r2SCAN predicts that CaMg3Pd2 in P6/mmm has a bulk modulus of 60 GPa.
r2SCAN predicts that Sr2AgIn2 in C2/m has a bulk modulus of 36 GPa.
r2SCAN predicts that orthorhombic Mg2NiRuGe2 in Ibam has a bulk modulus of 101 GPa.
r2SCAN gives alpha-bismuth stannate in Cc a bulk modulus of 117 GPa.
r2SCAN gives Sc4MgIr3 in R-3m a bulk modulus of 137 GPa.
r²SCAN+rVV10 predicts that monoclinic K3InCl6 in P2_1/c has a bulk modulus of 22 GPa.
r2SCAN gives CoPS in Pbca a bulk modulus of 153 GPa.
r2SCAN gives orthorhombic Y3BS2 in Fddd a bulk modulus of 88 GPa.
r2SCAN gives Mg3Rh4Sb in R-3m a bulk modulus of 147 GPa.
r2SCAN predicts that L21 ScCo2Sn has a bulk modulus of 127 GPa.
r2SCAN gives rhombohedral La4PdAgAu2 in R-3m a bulk modulus of 68 GPa.
r2SCAN gives Y3CuO6 in P-1 a bulk modulus of 151 GPa.
r2SCAN gives Hf2CS in R3m a bulk modulus of 184 GPa.
r2SCAN gives hexagonal LaMgGa in P-62m a bulk modulus of 53 GPa.
r²SCAN+rVV10 predicts that TiTaTe4 in P2/m has a bulk modulus of 33 GPa.
r2SCAN gives RbMoO3(IO3) in Pna21 a bulk modulus of 35 GPa.
r2SCAN predicts that triclinic Ag2Zn2F7 in P-1 has a bulk modulus of 24 GPa.
r2SCAN gives tetragonal BaSrAg2Se2F2 in P4mm a bulk modulus of 56 GPa.
r2SCAN predicts that hexagonal Ca2NbIr3 in P6_3/mmc has a bulk modulus of 158 GPa.
r2SCAN predicts that monoclinic LiSrB3S6 in Cc has a bulk modulus of 26 GPa.
r2SCAN predicts that tetragonal Sc2Ru5GaSi2 in P4/mbm has a bulk modulus of 199 GPa.
r²SCAN+rVV10 gives orthorhombic KTh2Se6 in Immm a bulk modulus of 44 GPa.
r2SCAN predicts that SrYAg in I4mm has a bulk modulus of 35 GPa.
In the lab, Sb2Se3 (Pnma) shows a bulk modulus of 30 GPa (powder, pressure-volume equation of state). r²SCAN+rVV10 gives orthorhombic Sb2Se3 in Pnma a bulk modulus of 27 GPa.